formula, space group, functional, remark, result, experiment
cubic perovskite strontium germanate, -, SCAN, -, volume 11 Å³/atom, "SrGeO3 (C2/c): volume = 15.91 Å³/atom (293 K, diffraction)"
D022 niobium trialuminide, -, r2SCAN+rVV10, -, lattice constant a 3.829 Å; lattice constant c 8.564 Å, "a = 3.845, c = 8.601 Å (D0_22)"
aluminum nitride, -, r2SCANh, without LO-TO splitting, highest zone-center phonon frequency 750 cm-1, "AlN (F-43m): highest zone-centre phonon = 646 cm⁻¹ (film, infrared spectroscopic ellipsometry)"
ilmenite sodium bismuthate, -, B3LYP, -, calculated least direct gap 2.90 eV, -
lithium fluoride, -, BLYP, -, TO phonon at Γ 245 cm⁻¹, "zone-centre TO phonon = 306 cm⁻¹ (295 K, main mode of two-oscillator fit, infrared reflectivity oscillator fit)"
cubic silicon pyrophosphate, No. 205, RPBE, -, calculated band gap 5.2 eV, -
WTe2, Pmn21, MS2, -, net magnetic moment 0.0 μB/atom, -
zinc aluminate spinel, -, HSEsol, the highest polar mode's, TO phonon at Γ 673 cm⁻¹, -